KLi2CrH6 (Pnnm); DFT (r2SCAN); hole mass (along a) 1.1 m_e; hole mass (along b) 2.0 m_e; hole mass (along c) 4.9 m_e
In2Rh6C (No. 225); DFT (r2SCAN); interband ε2 (3 eV) 12; interband ε2 (5 eV) 7.8
RhNiAs6 (No. 12); DFT (r2SCAN); nearest neighbours (Ni–As) 2.39 Å; nearest neighbours (Rh–As) 2.44 Å
Ga2Ir4Sr3 (No. 12); DFT (r2SCAN); field gradient Vzz (Ga) 14.7 ×10²¹ V/m²; field gradient's asymmetry (Ga) 0.26; quadrupole coupling size (Ga) 60.9 MHz; highest NQR line (Ga) 30.8 MHz
ordered La2BiTe0.5Se0.5 (No. 10); r²SCAN+rVV10; permittivity at 633 nm (ε1) 8.2; permittivity at 633 nm (ε2) 6.1
ordered W0.5Mo0.5Te0.5Se0.5S (No. 156); r²SCAN+rVV10; interband onset 0.98 eV; sunlight absorbed by an opaque piece 60 %; daylight through a 10 nm film 30 %; width of hyperbolic range 0.00 eV; mean interband ε2 from 800 to 2500 nm 1.4
CaCoNb2N4 (Cmcm); DFT (r2SCAN); nearest neighbours (Co–N) 1.90 Å; nearest neighbours (Nb–N) 2.03 Å; nearest neighbours (Ca–N) 2.36 Å
NiRhGa2 (P4/mmm); DFT (r2SCAN); volume 13 Å³ per atom
CsHSO4 (P21/c); DFT (r2SCAN); elastic constant (C46) -1.1 GPa
Bi2Mg2Ra (No. 164); r²SCAN+SOC; r2SCAN gap with the coupling 0.31 eV
Pd3Fe (No. 59); DFT (r2SCAN); bulk modulus 184 GPa; vs measured: Pd3Fe (atomically ordered cubic (Cu3Au type), Pm-3m): bulk modulus = 188 GPa (single crystal, high-pressure single-crystal neutron diffraction)
CrIn2Te4 (No. 164); hybrid DFT (HSE06); calculated band gap 0.0 eV